Calculated properties

[hybrid DFT (HSE06)] V6WO12 (R-3), on the lattice of In6WO12: largest local magnetic moment (spin contribution) = 1.727 Bohr magnetons
[mBEEF] tetragonal Re₂NbZr (P4/mmm), +1.12% shear strain between [100] and [001]: density of states within about 0.2 eV of the Fermi energy = 0.559 states/eV per atom, average band velocity magnitude at EF = 5.676 10⁵ m/s, ΔE vs. the undeformed cell = 0.605 meV/atom, σ_shear = 1.083 GPa
[PBEsol+SOC] orthorhombic CuIrCa₂N₂ (Pmmm): calculated energy gap = 0.00 eV
[CAM-B3LYP] monoclinic Ga₃PAsSb (Cm), on the lattice of Al3PAsSb: calculated energy gap = 3.46 eV
[PET-OMAD-S (machine-learned potential)] MnP-type PdSi (Pnma), -2% biaxial strain in the (001) plane: ΔE vs. the undeformed cell = 7.629 meV/atom, mean in-plane stress σ∥ (positive = tensile) = -4.185 GPa
[revTPSS] tetragonal W₃Ta₂Zr (P4/mmm): formation enthalpy = 0.02 eV/atom
[DFT (r2SCAN)] cubic CuCa₃Sr (Pm3̄m): direction-averaged Drude plasma frequency = 3.316 eV, (ρλ)_avg over directions = 20.95 10⁻¹⁶ Ω m²
[WC] CaMg2Pt3 (P4/mmm): calculated energy gap = 0.00 eV
[GFN1-xTB (tight binding)] GeBi2Te4 (R-3m), -3.6% uniaxial strain along [1-100], other dimensions held (remark: without LO-TO splitting): highest optical phonon frequency at Γ = 184 cm⁻¹; vs lab value: unstrained GeBi2Te4 (R-3m): highest zone-centre phonon 152 cm⁻¹ (single crystal, 300 K, Raman scattering)
[DFT (r2SCAN)] monoclinic NbLa₂LiO₆ (P2₁/c), +0.5% biaxial strain in the (001) plane: volume per atom = 13.0 A^3/atom
[GLLB-SC] delafossite silver indium oxide (R3̄m), +1.2% uniaxial strain along [1-100]: calculated energy gap = 1.36 eV; vs lab value: unstrained AgInO2 (3-layer polytype, R-3m): band gap 2.1 eV (powder, diffuse reflectance)
[DFT (r2SCAN)] Mg4RhCu3 (P4/mmm): bulk resistivity at room temperature = 8.1 μΩ-cm
[DFT (LDA)] rhombohedral BiInTe₂ (R3m): wavenumber of the lowest-lying optical phonon at the Brillouin zone centre (negative if imaginary) = 45.81 cm⁻¹
[DFT (r2SCAN)] rhombohedral ReKCl₆ (R3̄): density of states within about 0.2 eV of the Fermi energy = 0.507 states/eV per atom, spin polarization around the Fermi energy = 100 %, largest local magnetic moment (spin contribution) = 1.415 Bohr magnetons
[WC] rock-salt CrN (Fm-3m): density of states within about 0.4 eV of the Fermi energy = 0.914 states/eV per atom, spin polarization around the Fermi energy = 62.81 %, largest local magnetic moment (spin contribution) = 2.316 Bohr magnetons; vs lab value: ordered moment 2.4 μB (for Cr, in the orthorhombic phase below the Néel point, by neutron diffraction)
[r²SCAN+D3(BJ)] fluorite-type barium dibromide (Fm3̄m): highest Γ-point phonon frequency of the simulation cell = 122.5 cm⁻¹
[rVV10] monoclinic HfCl₂Br₂ (P2/c): volume per atom = 29.8 A^3/atom
[rSCAN] tetragonal GaScN₂ (P4/nmm) (remark: doubtful: it includes the strain energy of another functional's geometry): formation enthalpy = -1.19 eV/atom
[MACE-MPA-0 (machine-learned potential)] trigonal TiTa₃C₂ (P3̄m1): formation enthalpy = -0.66 eV/atom
[hybrid DFT (HSE06)] CuAu-ordered AlGaAs₂ (P4̄m2), at 8 GPa: calculated direct band gap = 2.038 eV
[PET-OMAD-S (machine-learned potential)] trigonal Ga₂BAs₃ (P3m1): GH = 46.03 GPa, Hill Young's modulus EH = 115.8 GPa, second-order elastic constant C11 = 141.3 GPa, second-order elastic constant C12 = 47.96 GPa, second-order elastic constant C13 = 42.07 GPa, second-order elastic constant C33 = 174.8 GPa
[DFT (LDA)] rhombohedral TiSiC₂ (R3m): formation enthalpy = -0.12 eV/atom
[EAM (force field)] tetragonal AlAg₅ (P4/mmm), at 6 GPa (remark: without LO-TO splitting): highest optical phonon frequency at Γ = 279 cm⁻¹
[DFT (PBEsol)] tetragonal Sn₂ZnMgAs₄ (I4̄), +1% biaxial strain in the (100) plane (remark: without LO-TO splitting): highest optical phonon frequency at Γ = 299 cm⁻¹
[PBE0] tetragonal SrC2 (I4/mmm): calculated energy gap = 3.61 eV
[hybrid DFT (HSE06)] cubic perovskite MoBaO₃, +1% uniaxial strain along [001]: density of states within about 0.2 eV of the Fermi energy = 0.321 states/eV per atom, ΔE vs. the undeformed cell = 0.357 meV/atom, uniaxial stress σ (positive in tension) = 1.197 GPa
[hybrid DFT (HSE06)] Ir3Zn (P4/mmm): θD^el = 381.4 K
[HSE06+BSE] rhombohedral AlBN₂ (R3m), +0.8% uniaxial strain along [0001]: n(589 nm) with excitonic effects = 2.276
[DFT (PBEsol)] beta-tungsten monoboride, +0.5% uniaxial strain along [001] (remark: without LO-TO splitting): highest optical phonon frequency at Γ = 664 cm⁻¹
[vdW-DF-cx] monoclinic Hg₃Cd₂SSeTe₃ (Cm): energy of mixing ΔE_mix (reference states: Cd₅SSeTe₃ and Hg₅SSeTe₃, both in space group Cm) = -8.816 meV/atom
[vdW-DF-cx] hexagonal SnCdS₂ (P6₃mc): calculated energy gap = 0.80 eV
[DFT (r2SCAN)] hexagonal Ag₅Pt (P6̄2m): bulk resistivity at room temperature = 2.9 μΩ-cm